DFT results

1. MgNb₂O₅ (Cmcm): r2SCAN volume 13 Å³ per atom
2. KHfTa₂N₄ (P-3m1): PBEsol shear modulus 122 GPa, Young's modulus 303 GPa
3. BiGaO₃ (R3c): r2SCAN density 8.95 g/cm³, energy above competing phases 51 meV/atom, cohesive energy 4.38 eV/atom
4. ordered AlSb₀.₅As₀.₅ (I-42d): HSE06+D3 magnetic moment 0.0 μB per atom
5. Sr₂Sc₇Hf₂In₃C₃O₂ (P4mm): PBEsol bulk modulus 79 GPa
6. Lu₁₄Si₁₄O₄₇ (P1): r2SCAN formation energy -3.4 eV per atom
7. Na₂BaTe₂ (P-3m1): HSE06 calculated band gap 3.2 eV
8. Y₃N₂H₃ (R-3m): SCAN formation energy -1.3 eV per atom
9. Al₃F₁₁ (C2/m): r2SCAN volume 11 Å³ per atom
10. Ti3Te2O12 (P321): r2SCAN volume 12 Å³ per atom
11. La2SnF8 (R-3m): r2SCAN shear modulus 31 GPa, Young's modulus 85 GPa
12. KHf₂Ti₂N₅ (001) (C2/m): PBEsol work function 1.6 eV
13. Ca2YAgHg2O6 (P21/m): r2SCAN formation energy -2.1 eV per atom
14. HfWN₂ (10-13) (P6₃/mmc): r2SCAN work function 3.4 eV
15. NiAs-type PtPb: r2SCAN formation energy -0.3 eV per atom; vs measured: formation enthalpy -69.39 kJ/mol (high-temperature direct synthesis calorimetry)
16. CsCl-type CoBe: r2SCAN bulk modulus 208 GPa